{"compound": "orthorhombic nickel copper antimonide Ni₃Cu₃Sb₂", "space_group": "Pmm2, #25", "method": "r2SCAN+rVV10", "remark": "doubtful: it includes the strain energy of another functional's geometry", "ΔE_f [eV atom⁻¹]": -0.02}
{"compound": "CuNb", "space_group": "Pm-3m", "method": "PET-OMat-S (machine-learned potential)", "ΔE_f [eV atom⁻¹]": 0.20}
{"compound": "orthorhombic In₂AlGaAs₃Sb", "space_group": "Amm2, #38", "system": "Amm2 order with 50% unlike pairs", "method": "vdW-DF-cx", "remark": "doubtful: it includes the strain energy of another functional's geometry", "ΔE_f [eV atom⁻¹]": -0.22}
{"compound": "trigonal Sn₃S₂Se", "space_group": "P3̄m1, #164", "method": "PBEsol", "ΔE_f [eV atom⁻¹]": -0.45}
{"compound": "rhombohedral PbSiSe₃", "space_group": "R3m, #160", "method": "r²SCAN", "remark": "doubtful: it includes the strain energy of another functional's geometry", "ΔE_f [eV atom⁻¹]": -0.31}
{"compound": "MnZnZrO4", "space_group": "P4322", "method": "PBE+U", "ΔE_f [eV atom⁻¹]": -2.71}
{"compound": "hexagonal zinc indium oxide Zn₂In₂O₅", "space_group": "P6₃/mmc, #194", "method": "MACE-MPA-0 (machine-learned potential)", "ΔE_f [eV atom⁻¹]": -1.59}
{"compound": "cubic perovskite KNbO₃", "method": "PBEsol", "ΔE_f [eV atom⁻¹]": -2.64, "experiment": "KNbO3 (orthorhombic perovskite, Amm2): formation enthalpy = -1336 kJ/mol (powder, 298 K, oxide melt solution calorimetry with thermochemical cycle)"}
{"compound": "rhombohedral Pr₂Co₁₄Al₃ intermetallic", "space_group": "R3̄m, #166", "method": "PBE", "ΔE_f [eV atom⁻¹]": -0.14}
{"compound": "15R-ZnS", "space_group": "R3m", "system": "started as R3m (form 2)", "method": "r²SCAN", "ΔE_f [eV atom⁻¹]": -0.98, "experiment": "ZnS (phase not stated): formation enthalpy = -202.9 kJ/mol (298 K)"}
{"compound": "PtTl4", "space_group": "Im-3m", "method": "r²SCAN", "ΔE_f [eV atom⁻¹]": 0.09}
{"compound": "cubic gallium antimonide GaSb", "space_group": "Pa3̄, #205", "method": "r²SCAN", "remark": "doubtful: it includes the strain energy of another functional's geometry", "ΔE_f [eV atom⁻¹]": -0.10, "experiment": "GaSb (F-43m): formation enthalpy = -41.9 kJ/mol"}
{"compound": "orthorhombic BaPbAsBr", "space_group": "Pmm2, #25", "method": "PBE", "ΔE_f [eV atom⁻¹]": -0.87}
{"compound": "In8P3As5", "space_group": "Pm", "system": "Pm order with 54% unlike pairs", "method": "LDA", "remark": "doubtful: it includes the strain energy of another functional's geometry", "ΔE_f [eV atom⁻¹]": -0.20}
{"compound": "cubic sodium cadmium telluride Na₂Cd₃Te₄", "space_group": "P4̄3m, #215", "method": "AM05", "ΔE_f [eV atom⁻¹]": -0.47}
{"compound": "hexagonal MnZn₃ intermetallic", "space_group": "P6̄m2, #187", "method": "revTPSS", "remark": "not the ground state; doubtful: it includes the strain energy of another functional's geometry", "ΔE_f [eV atom⁻¹]": 0.04}
{"compound": "wurtzite LiBr", "space_group": "P6₃mc, #186", "method": "PBEsol", "ΔE_f [eV atom⁻¹]": -1.66, "experiment": "LiBr (NaCl type, Fm-3m): formation enthalpy = -83.9 kcal/mol (298 K)"}
{"compound": "tetragonal GeBi₂Te₄", "space_group": "I4̄m2, #119", "method": "PBEsol", "ΔE_f [eV atom⁻¹]": -0.05, "experiment": "GeBi2Te4 (R-3m): formation enthalpy = -149.8 kJ/mol (298 K, EMF)"}
{"compound": "Nb4AsP3", "space_group": "P1", "method": "LDA", "ΔE_f [eV atom⁻¹]": -1.02}
{"compound": "orthorhombic GeSc₂SeTe₃", "space_group": "Imm2, #44", "method": "AM05", "remark": "doubtful: it includes the strain energy of another functional's geometry", "ΔE_f [eV atom⁻¹]": -0.87}
{"compound": "Hf4ZrN5", "space_group": "I4/mmm", "method": "r²SCAN", "remark": "doubtful: it includes the strain energy of another functional's geometry", "ΔE_f [eV atom⁻¹]": -1.98}
{"compound": "tetragonal tungsten tantalum carbide WTaC₂", "space_group": "P4/mmm, #123", "method": "revPBE", "ΔE_f [eV atom⁻¹]": -0.22}
{"compound": "monoclinic Al₄P₂AsSb", "space_group": "Pm, #6", "method": "PBE", "ΔE_f [eV atom⁻¹]": -0.42}
{"compound": "monoclinic tungsten molybdenum selenide WMoSe₄", "space_group": "P2₁/m, #11", "method": "SCAN", "remark": "doubtful: it includes the strain energy of another functional's geometry", "ΔE_f [eV atom⁻¹]": -0.50}